DFT results

## WMoTe4 in Cm, sheet, 4 layers
r2SCAN+rVV10 results
remark: doubtful
E_vac − E_VBM: 4.99 eV

## InGaSSe in No. 160, nanosheet, 1-layer slab
PBE+D3(BJ) results
E_vac − E_VBM: 5.86 eV

## LiBiBr4 in C2/m, sheet, 2 layers
PBEsol+D3(BJ) results
E_vac − E_VBM: 6.95 eV

## SiC in No. 12, (100) face, 10.0 Å thick film
HSE06 results
E_vac − E_VBM: 4.65 eV
lab value: SiC (cubic, F-43m): ionisation energy 7 eV (photoemission threshold)

## AlScGaN₃ in No. 107, (110) face, 4.3 Å thick film
PBEsol results
E_vac − E_VBM: 4.17 eV

## Sb₂SeTe₂ in No. 160, nanosheet, 2 layers thick
r2SCAN+rVV10 results
remark: doubtful
E_vac − E_VBM: 5.53 eV

## 3R-MoSe2 in R3m, sheet, 2 layers
r²SCAN results
remark: doubtful
E_vac − E_VBM: 5.18 eV

## WSe₂, nanosheet
LDA results
E_vac − E_VBM: 5.37 eV

## 4H-SnS2 in P63mc, sheet, 1 layer
r2SCAN+rVV10 results
E_vac − E_VBM: 7.07 eV
lab value: SnS2 (P-3m1): ionisation energy 6.54 eV

## chalcopyrite AgGaS₂, (110) face, 7.9 Å thick film
AM05 results
E_vac − E_VBM: 5.77 eV

## W₂Se₃Te in No. 26, nanosheet, 1-layer slab
HSE06@PBE results
remark: doubtful
E_vac − E_VBM: 5.30 eV

## GaSb-I, (110) face, 4.3 Å thick film
HSE06 results
E_vac − E_VBM: 5.21 eV
lab value: ionisation energy 4.91 eV ((110) face)

## Li₂SnN₂ in No. 164, (101̄1) face, 10.1 Å thick film
PBEsol results
E_vac − E_VBM: 3.94 eV

## CdZnS2 in P3m1, (11-20) surface, 7.9 Å film
PBEsol results
E_vac − E_VBM: 6.14 eV

## 1T-PtSSe, nanosheet, 2 layers thick
LDA results
remark: doubtful
E_vac − E_VBM: 4.87 eV

## MgAl₂H₈ in No. 164, nanosheet, 2 layers thick
LDA results
E_vac − E_VBM: 7.73 eV

## Li₃AlGa₂S₆ in No. 5, nanosheet, 3 layers thick
HSE06@PBE results
E_vac − E_VBM: 7.37 eV

## LiScTe₂ in No. 160, (112̄0) face, 6.9 Å thick film
HSE06 results
E_vac − E_VBM: 5.72 eV

## B4 ZnO, (101̄0) face, 5.6 Å thick film
HSE06@PBE results
E_vac − E_VBM: 7.37 eV
lab value: ionisation energy 7.82 eV ((10-10) face)

## GaAlN₂, thin (110)-oriented layer, roughly 8 Å in thickness, corresponding to a {100} face of the cubic parent
PBEsol results
E_vac − E_VBM: 4.40 eV

## AlIn₂GaSe₄, nanosheet
PBE+D3(BJ) results
remark: doubtful
E_vac − E_VBM: 5.97 eV

## zinc-blende GaAs, (110) face, 4.0 Å thick film
revPBE results
E_vac − E_VBM: 5.11 eV
lab value: ionisation energy 5.4 eV (single crystal, (110) face, cleaved surface, photoelectric yield spectra)

## MoSeTe in Pm, sheet, 1 layer
rev-vdW-DF2 results
remark: doubtful
E_vac − E_VBM: 5.04 eV

## In₅NP₃As in No. 44, (010) face, 6.1 Å thick film
r²SCAN results
E_vac − E_VBM: 4.93 eV